First-principles data

Formula & Space group & System & Functional & Theoretical energy gap [eV] & experimental value \\
\hline
orthorhombic RbPSe$_6$ & Pca2$_1$ & r2SCAN+rVV10 optimized structure & G0W0@HSE06 & 3.18 & - \\
orthorhombic rubidium tetrachlorocuprate & Cmce & - & HSEsol & 2.49 & - \\
BaCrO4 & Pnma & on the r2SCAN structure & PBEsol with its own U and V & 4.01 & band gap = 2.63 eV \\
ZnS2 & Pa-3 & - & vdW-DF3-opt2 & 1.35 & band gap = 2.7 eV \\
monoclinic In$_2$Na$_2$GeSe$_6$ & Cc & r2SCAN+rVV10 optimized structure & CAM-B3LYP & 5.01 & band gap = 2.47 eV (powder, UV-vis-NIR diffuse reflectance) \\
infinite-layer NiLaO$_2$ & - & - & PBE & 0.00 & - \\
orthorhombic SrPbO3 & Pnma & on the r2SCAN structure & DD-RSH-CAM with spin-orbit coupling & 1.77 & band gap = 1.76 eV (optical) \\
CoSb3 & Im-3 & - & B3LYP & 0.79 & band gap = 0.03 eV (skutterudite, ultraviolet photoemission spectroscopy) \\
cubic cesium lead trichloride & Pm-3m & r2SCAN+rVV10 optimized structure & B3LYP & 3.12 & - \\
chalcopyrite cadmium tin phosphide & - & - & HSE06, corrected for spin-orbit coupling & 1.16 & band gap = 1.17 eV (chalcopyrite) \\
trigonal Zn$_2$CaN$_2$ & P-3m1 & single point on the r2SCAN geometry & mTASK & 1.60 & band gap = 1.8 eV (trigonal P-3m1, powder, 300 K, diffuse reflectance) \\
hexagonal Bi$_3$TeO$_9$B & P6$_3$ & single point on the r2SCAN geometry & G0W0@r²SCAN, plus r²SCAN's shift by spin-orbit coupling & 4.06 & - \\
rhombohedral In$_2$Zn$_2$S$_5$ & R3m & r2SCAN+rVV10 optimized structure & CAM-B3LYP & 3.22 & band gap = 2.7 eV (IIIa, 300 K, direct, E perpendicular to c, absorption) \\
Cs2HgSn3S8 & P212121 & on the r2SCAN+rVV10 structure & HISS & 3.04 & band gap = 2.72 eV (orthorhombic) \\
skutterudite Ru$_4$CeP$_{12}$ & - & single point on the r2SCAN geometry & B3LYP & 0.63 & band gap = 0.09 eV (filled skutterudite, resistivity) \\
tetragonal bismuth oxide bromide & - & - & vdW-DF3-opt2 & 2.10 & band gap = 2.8 eV (matlockite (PbFCl type), approximate) \\